Mg3Au2Y3 (space group No. 189) by DFT (PBEsol) -> calculated band gap 0.00 eV
Zn4CsAs3 (space group No. 123) by DFT (PBEsol) -> volume 22.5 Å³/atom; vs expt.: volume = 23.08 Å³/atom (200 K, diffraction)
Co2Li5S4Br (space group No. 44) by hybrid DFT (HSE06) -> calculated band gap 3.10 eV
Ta (space group Im-3m) by hybrid DFT (HSE06) (remark: doubtful: it includes the strain energy of another functional's geometry) -> energy relative to the Cccm structure -51.30 meV/atom
Mg3SnSi2O8 (space group C2/m), -1% biaxial strain in the (100) plane by GW (G₀W₀@HSE06) -> calculated band gap 4.21 eV
PtPd2CoSe6 (space group No. 148) by DFT (r2SCAN) -> volume 19.5 Å³/atom
MnGe (space group P213), -2% biaxial strain in the (111) plane by hybrid DFT (HSE06) -> density of states within about 0.2 eV of the Fermi level 0.333 states/eV per atom, spin polarisation near the Fermi level -19.98 %, largest spin moment on one atom 3.032 μB; vs expt.: unstrained MnGe (B20 cubic, P213): ordered moment = 1.83 μB (for Mn, 10 K, neutron powder diffraction)
Zn2PbSrO2S2 (space group No. 156) by hybrid DFT (HSE06) -> calculated smallest direct gap 3.383 eV
C28H10F8Se4 (space group P21/c) by rVV10 -> volume 11.7 Å³/atom
InCu6Ag (space group No. 187) by PET-OMat-S (machine-learned potential) -> shear modulus (Hill average) 21.31 GPa, Young's modulus (Hill average) 60.32 GPa, elastic constant C11 141.3 GPa, elastic constant C12 120.9 GPa, elastic constant C13 87.83 GPa, elastic constant C33 195.1 GPa
C20H17N3O3 (space group No. 1) by r2SCAN+D3(BJ) -> volume 9.5 Å³/atom; vs expt.: volume = 10.45 Å³/atom (293 K, diffraction)
Ag3BrI2 (space group No. 44) by DFT (LDA) -> hole mass (harmonic mean over directions) 0.409 m_e, shear modulus (Hill average) 4.16 GPa, Young's modulus (Hill average) 12.08 GPa, Poisson's ratio (Hill average) 0.452, longitudinal speed of sound in a polycrystal 2.836 km/s
C6N12O16 (space group No. 14), at 3 GPa by DD-PBE0 -> calculated smallest direct gap 5.388 eV
Hg4BeMgS6 (space group No. 8) by hybrid DFT (HSE06) -> volume 23.0 Å³/atom
Cu3YLa2O6 (space group No. 12) by hybrid DFT (HSE06) -> calculated smallest direct gap 4.044 eV
1T-niobium disulfide by rev-vdW-DF2 -> volume 19.2 Å³/atom
Mn2Pd5Cu (space group I4/mmm) by MACE-MPA-0 (machine-learned potential) -> energy of formation -0.25 eV/atom
NaRhS2 (space group R-3m) by PET-OMat-S (machine-learned potential) -> volume 18.0 Å³/atom
ScYCs2Se4 (space group No. 164), +3.6% equibiaxial strain in (11-20) by PET-MAD-S 1.6 (machine-learned potential) -> volume 32.6 Å³/atom
CuAs2PtO6 (space group No. 146) by MACE-MPA-0 (machine-learned potential) -> lowest optical phonon at the zone centre (negative if imaginary) 63.42 cm⁻¹
Ti2NbN3 (space group Immm), -2% biaxial strain in the (010) plane by LAK -> density of states within about 0.2 eV of the Fermi level 0.407 states/eV per atom
Zr3NO (space group No. 148) by MACE-MPA-0 (machine-learned potential) -> volume 14.8 Å³/atom
4H-germanium (space group No. 194), sheared by +3% between the [0001] and [11-20] axes by DFT (PBEsol) -> lowest optical phonon at the zone centre (negative if imaginary) 46.66 cm⁻¹
Zn5Au (space group No. 189) by PET-OMat-S (machine-learned potential) -> elastic constant C44 33.46 GPa, Poisson's ratio (Hill average) 0.363, longitudinal speed of sound in a polycrystal 3.342 km/s, transverse speed of sound in a polycrystal 1.552 km/s, elastic Debye temperature 209.7 K
ReMoTiSe6 (space group No. 8), -3.6% (010) biaxial strain, out-of-plane dimension fixed by optB88-vdW -> calculated band gap 0.00 eV
L12 SnPt3 by DFT (PBEsol) -> reflectance at 589 nm 62.38 %, refractive index at 589 nm 4.657, extinction coefficient at 589 nm 4.184, extinction coefficient at 193 nm 2.135
CH4 (space group I-43m), at 0.5 GPa by HSE06+BSE -> binding energy of the lowest direct exciton 1.815 eV, energy of the lowest bright exciton 7.776 eV, refractive index at 589 nm with excitons 1.555
Al4As3Sb (space group P-4m2) by PET-OMAD-S (machine-learned potential) (remark: without LO-TO splitting) -> top optical phonon 368 cm-1
AuPt3Sb8 (space group No. 148) by PET-MAD-S 1.6 (machine-learned potential) -> elastic constant C44 48.06 GPa, Poisson's ratio (Hill average) 0.286, longitudinal speed of sound in a polycrystal 3.804 km/s, transverse speed of sound in a polycrystal 2.082 km/s, elastic Debye temperature 241.0 K
Hg3Cr (space group No. 139) by mBEEF (remark: not the ground state) -> density of states within about 0.4 eV of the Fermi level 0.410 states/eV per atom, largest spin moment on one atom 4.196 μB
ZnCaSi (space group No. 194), -0.75% equibiaxial strain in (0001) by DFT (r2SCAN) -> density of states within about 0.2 eV of the Fermi level 0.221 states/eV per atom, energy relative to the unstrained cell 1.402 meV/atom, mean in-plane stress, positive in tension -1.298 GPa
GaAu3Sr (space group No. 129) by DFT (r2SCAN) -> volume 22.3 Å³/atom